Calculated properties

BaPbTi2O6 in P4mm / PBE / volume 14 Å³ per atom
rock-salt SrO, at 10 GPa / SevenNet-0+D3(BJ) (machine-learned potential) / volume 16 Å³ per atom [lab value: SrO (Fm-3m) at ambient pressure: volume 17.01 Å³/atom (diffraction)]
HfSn2S3Se3 in P3m1 / r²SCAN+D3(BJ)-ATM / volume 25 Å³ per atom
CsPbCl2Br perovskite in P4/mmm / PBE / volume 40 Å³ per atom
GeSi3O8 in P-4, (001) plane strained biaxially by +0.8% / PET-OMat-S (machine-learned potential) / volume 16 Å³ per atom
CoHg3O4 in Cm / PBEsol / volume 16 Å³ per atom
Ag5SnPbO6 in P312, -1.5% strain applied along the [11-20] axis / PBE / volume 15 Å³ per atom
SrPdGa3 in Cmcm / SevenNet-l3i5 (machine-learned potential) (remark: doubtful: it relaxed to a cell whose proportions differ from the given one's by over 8%) / volume 21 Å³ per atom
MgSc2S4 in Fd-3m, -3% biaxial strain in the (001) plane / PBEsol / volume 21 Å³ per atom [lab value: unstrained MgSc2S4 (Fd-3m): volume 21.43 Å³/atom (diffraction)]
In4Sb2AsP in P-42m / PET-MAD-S 1.6 (machine-learned potential) / volume 31 Å³ per atom
PbSi5Ge5C in Cm / revPBE / volume 22 Å³ per atom
GaAlP2 in P3m1 / r2SCAN / volume 20 Å³ per atom
EuNi5P3 in Cmcm / PBE+U / volume 14 Å³ per atom
HFeO2 in Cm / MACE-MPA-0 (machine-learned potential) (remark: doubtful) / volume 10 Å³ per atom [lab value: HFeO2 (Cmc21): volume 9.32 Å³/atom (diffraction)]
Pt2Ru2GeSi3 in Pm / PBE / volume 15 Å³ per atom
CoNiSi4 in Fd-3m / GFN1-xTB (tight binding) / volume 14 Å³ per atom
InLi7O4 in C2/m / PBE / volume 13 Å³ per atom
ZrHf3Si2Ge2 in Pm / SevenNet-l3i5 (machine-learned potential) / volume 18 Å³ per atom
InN / PBE+D3 / volume 16 Å³ per atom [lab value: volume 15.39 Å³/atom (diffraction)]
Al2NP in P3m1, -1% biaxial strain in the (11-20) plane / PBE / volume 15 Å³ per atom
Ni2InSb in P21, at 4 GPa / PBE / volume 16 Å³ per atom
PbGeSi14 in P-42m, (100) plane strained biaxially by +2% / PBEsol / volume 22 Å³ per atom
LiAlSn2O6 in P4/mmm / rigid-ion Morse (force field) / volume 12 Å³ per atom
CdZnMo2O8 in P2, (100) plane strained biaxially by +0.8% / PET-OMat-S (machine-learned potential) / volume 12 Å³ per atom
CdS in P63mc, at 1.5 GPa / PBE / volume 25 Å³ per atom [lab value: CdS (F-43m) at ambient pressure: volume 24.81 Å³/atom (diffraction)]
CoCu in R-3m / MEAM (force field) / volume 12 Å³ per atom
SnSi3 in R3m / SevenNet-0 (machine-learned potential) / volume 23 Å³ per atom
CoNi3Al4 in P4/mmm, at 6 GPa / PBEsol / volume 11 Å³ per atom
CdGeN2 in R3m, (0001) plane strained biaxially by +1% / PBE / volume 14 Å³ per atom
Fe2ZrSi2 in I4/mmm / rev-vdW-DF2 / volume 14 Å³ per atom
SbGa2AlN4 in P-42m / PET-MAD-S 1.6 (machine-learned potential) / volume 13 Å³ per atom
SiGe in Cm / Tersoff (force field) / volume 21 Å³ per atom